the N₃Ti₂Zr (010) surface (Immm, No. 71) (6.5 Å film) was studied in PET-OMat-S (machine-learned potential), where its surface energy equals 1.10 J/m². A neutral native C interstitial in CHfN₄Zr₄ (Cm, No. 8) (30-atom cell) was studied in PBE, where its density of states within about 0.4 eV of the Fermi level equals 0.276 states/eV per atom. Within revPBE, TiSiC2 (P3m1) (remark: doubtful: it includes the strain energy of another functional's geometry) is found to have a formation energy of -0.15 eV per atom. Within LDA, the (010) surface of Be3ZnO4 (Amm2) (10.2 Å film) is found to have a work function of 4.95 eV. A neutral interstitial N atom in NiPdSi₂ (Pmn2₁, No. 31) (32-atom cell, from the pure elements) was studied in r2SCAN (remark: doubtful: it includes the strain energy of another functional's geometry), where its formation energy equals 1.69 eV. Within LDA, a sheet of WSTe (R3m) (1 layer) (remark: doubtful) is found to have an ionization potential of 4.54 eV. Within PBEsol, WC-type CTa is found to have a volume of 11.3 Å³ per atom. When CTa (Fm-3m) is measured, the volume is 11.04 Å³/atom (diffraction). Within PBE0@PBE, the ordered Hf₀.₅Zr₀.₅O₂ (001) surface (P2₁/c, No. 14) (10.8 Å film) is found to have an ionization potential of 8.12 eV.